Within HSE06 hybrid DFT, W3MoN4 (Pm) (remark: doubtful: it includes the strain energy of another functional's geometry) is found to have a formation energy of 0.0 eV per atom. cubic As4Sn3Y (Pm-3m) was studied in GGA-PBEsol, where its volume equals 24 Å³ per atom. N (P63/mmc) (+4.5% uniaxial strain along [11-20]) was studied in r2SCAN+D3(BJ), where its calculated band gap equals 7.3 eV. Experimentally, N2 (Pa-3) has an optical gap of 8.5 eV (film, 6 K, VUV absorption). corundum-type gallium(III) oxide (uniaxially strained by +4.5% along [1-100]) was studied in GGA-PBEsol, where its static dielectric constant equals 17. In experiments on Ga2O3 (alpha, corundum, R-3c), the static permittivity is 12.14 (film, in the basal plane, 300 K, infrared ellipsometry with LST relation). tetragonal AuCa2Pd (P4/mmm) was studied in r2SCAN meta-GGA, where its formation energy equals -0.8 eV per atom. trigonal C4Ge2Si5Ta (P3m1) was studied in r2SCAN meta-GGA, where its density equals 5.215 g/cm³, its mean distance to the nearest neighbour equals 1.977 Å, its lattice constant a equals 3.260 Å, its lattice constant c equals 17.80 Å and its mean distance from the Ta site to its 3 nearest neighbours equals 2.092 Å. Hf2Zr2CN3 (Cmmm) was studied in r2SCAN meta-GGA, where its lattice constant a equals 6.494 Å, its lattice constant b equals 9.177 Å, its lattice constant c equals 3.239 Å, its density equals 10.21 g/cm³ and its mean distance to the nearest neighbour equals 2.283 Å. LaLuCu2O2Te2 (P4mm) (on the lattice of LaLuCu2O2Se2) was studied in PBEsol+U, where its calculated smallest direct gap equals 1.306 eV. L12 Fe3Ge ((001) biaxial strain, ε = -0.8%) was studied in BLYP, where its volume equals 13 Å³ per atom. Measurements on unstrained Fe3Ge (P63/mmc) find a volume of 12.21 Å³/atom (diffraction). CaHfPt2Al (I-4m2) was studied in r2SCAN meta-GGA, where its resistivity times mean free path, ρλ (along c) equals 18.89 10⁻¹⁶ Ω m². Within GGA-PBEsol, cubic O8Sr6Zr (Fm-3m) (uniaxially strained by +4.5% along [111]) (remark: without LO-TO splitting) is found to have a highest zone-center phonon of 556 cm⁻¹. Within r2SCAN meta-GGA, Sc2Ni2Si (Immm) (-2.25% biaxial strain in the (001) plane, other dimensions held) is found to have a mean distance to the nearest neighbour of 2.447 Å, a shortest distance from Ni to its first shell of neighbours of 2.289 Å and a longest distance from Ni to its first shell of neighbours of 2.729 Å. Within HSE06 hybrid DFT, cubic AgAsSr2 (Fm-3m) (remark: doubtful: it includes the strain energy of another functional's geometry) is found to have a formation energy of -0.8 eV per atom. tetragonal Br4CuSr (I4/mcm) was studied in GGA-PBEsol (remark: doubtful), where its formation energy equals -1.3 eV per atom. 2-manganese tetraphosphide ((010) biaxial strain, ε = +1%) was studied in HSE06 hybrid DFT, where its lattice constant a equals 5.121 Å, its lattice constant b equals 5.775 Å, its lattice constant c equals 5.872 Å, its density equals 4.095 g/cm³, its mean distance to the nearest neighbour equals 2.208 Å and its shortest distance from P to its first shell of neighbours equals 2.186 Å. When MnP4 (P-1) is measured, a = 5.861, b = 5.104, c = 5.836 Å (diffraction, on the paper's own axes). When unstrained MnP4 (triclinic 2-layer (2L), P-1) is measured, the density is 4.065 g/cm³ (298 K, X-ray density). TaV3Ga4 (Cm) was studied in GGA-PBEsol (remark: doubtful: the cell and its end members may not have kept one structure), where its energy of mixing from TaGa and VGa in the Cmcm structure equals 40.48 meV/atom.